DFT results

Task: estimate the BLYP result for Sc4InN5 [R-3m] (-0.8% biaxial strain in the (0001) plane).
Answer: cell volume per atom 12 Å³/atom

Experiment gives AuCsTe (Pmma) a volume of 39.55 Å³/atom (diffraction).
Task: estimate the GGA-PBEsol result for AuCsTe [Pmma].
Answer: cell volume per atom 39 Å³/atom

Task: estimate the MACE-MPA-0 (machine-learned potential) result for SnZr3O8 [Immm].
Answer: cell volume per atom 13 Å³/atom

Q: What does PET-OMat-S (machine-learned potential) give for Ag5In3Sn4 [Pmm2]?
A: The cell volume per atom is 23 Å³/atom.